Calculated properties

## ZrSn$_{2}$Se$_{6}$ [R$\bar{3}$, no. 148], nanosheet, 2-layer
BEEF-vdW results
theoretical energy gap: 0.38 eV

## Yb$_{5}$Si$_{3}$ (10$\bar{1}$1) surface [P6$_{3}$/mcm, no. 193], 7.1 Å thin film
PBEsol results
theoretical energy gap: 0.00 eV

## rock-salt potassium bromide (001) surface [Fm$\bar{3}$m, no. 225], 19.7 Å thin film
HSE06 results
theoretical energy gap: 5.50 eV
observed: bulk KBr (Fm-3m): band gap 7.4 eV

## SrBa$_{2}$NSb [P4/mmm, no. 123]
CAM-B3LYP results
theoretical energy gap: 2.87 eV

## TiTa$_{2}$Se$_{4}$ [C2/m, no. 12]
HSE06 results
theoretical energy gap: 0.00 eV

## BaAu$_{3}$Bi$_{3}$ [P6$_{3}$/m, no. 176]
r²SCAN results
theoretical energy gap: 0.00 eV

## LiCa$_{2}$Y$_{3}$S$_{6}$ [C2/m, no. 12]
SG4 results
theoretical energy gap: 0.00 eV

## Pb$_{4}$S$_{2}$SeTe (10$\bar{1}$0) surface [R$\bar{3}$m, no. 166], 5.0 Å thin film
AM05 results
theoretical energy gap: 0.88 eV

## Zr$_{4}$AuIn$_{3}$ (110) surface [P4/mmm, no. 123], 11.0 Å thin film
PBEsol results
theoretical energy gap: 0.00 eV

## AgCuIn$_{2}$Te$_{4}$ [I$\bar{4}$2m, no. 121]
SOGGA results
theoretical energy gap: 0.00 eV

## Sc$_{2}$Mn$_{2}$CSi$_{2}$ [I4/mmm, no. 139]
HSE06 results
theoretical energy gap: 0.00 eV

## ZrReS$_{4}$ [C2/m, no. 12], nanosheet, 2-layer
HSE06 results
remark: doubtful: the cells may differ in a second way, such as a distortion that only some of them made, so their differences needn't come from the stated change
theoretical energy gap: 0.33 eV

## Hf$_{2}$AlN MAX phase [P6$_{3}$/mmc, no. 194]
PBEsol results
theoretical energy gap: 0.00 eV

## La2Ir2Pt2P3 [I-4m2], (100) surface, 8.2 Å film
HISS results
theoretical energy gap: 0.00 eV

## MgMnSi [P4/nmm, no. 129]
PBEsol+SOC results
theoretical energy gap: 0.00 eV

## Pt2Ni2Cu5Al [C2]
HISS results
theoretical energy gap: 0.00 eV

## Nb2FePtSn2 [I-42d]
GW (G₀W₀@HSE06) results
theoretical energy gap: 0.50 eV

## LiRuO3 [Pnma], (100) surface, 10.3 Å film
r²SCAN results
theoretical energy gap: 0.00 eV

## MnCu2In [Fm-3m]
LDA results
theoretical energy gap: 0.00 eV

## NbIr2Cu, (100) film, about 8 Å thick ({110} on the underlying tetragonal axes)
HSE06 results
theoretical energy gap: 0.00 eV

## KRb₃Li₄Te₄ [#107]
HSE06 results
theoretical energy gap: 3.11 eV

## YMn₄Si₂ [Cmmm]
HISS results
theoretical energy gap: 0.00 eV

## CoNi$_{2}$ (010) surface [C2/c, no. 15], 11.0 Å thin film
HSE06 results
theoretical energy gap: 0.00 eV

## Hf$_{2}$TaSi$_{2}$ [P4/mbm, no. 127]
HSE06 results
theoretical energy gap: 0.00 eV

## CrAu$_{8}$ [I4/mmm, no. 139]
PBEsol results
theoretical energy gap: 0.00 eV

## Hf$_{5}$SnSb$_{2}$ [I4/mcm, no. 140]
vdW-DF-C09 results
theoretical energy gap: 0.00 eV

## BaO (barium oxide), (10$\bar{1}$0)-oriented film, approximately 8 Å thick, with Sr on the outermost Ba sites
HISS+SOC results
theoretical energy gap: 3.23 eV

## ScZrSi (100) surface [P4/nmm, no. 129], 4.0 Å thin film
r2SCAN+rVV10 results
theoretical energy gap: 0.00 eV

## Cd$_{5}$S$_{3}$Te$_{2}$ (11$\bar{2}$0) surface [R3m, no. 160], 6.4 Å thin film
HISS results
theoretical energy gap: 2.68 eV
observed: CdS0.6Te0.4 (alloy): optical gap 1.54 eV (film, direct allowed transition, Tauc plot)

## CsRbAg$_{2}$Br$_{6}$ [I$\bar{4}$m2, no. 119]
PBEsol+D3(BJ) results
theoretical energy gap: 0.00 eV

## Cu$_{2}$HfSe$_{3}$ [P2$_{1}$/m, no. 11]
HSE06+D3(BJ) results
theoretical energy gap: 1.13 eV

## SrCo$_{2}$Ga$_{5}$ (100) surface [Immm, no. 71], 7.9 Å thin film
r²SCAN results
theoretical energy gap: 0.00 eV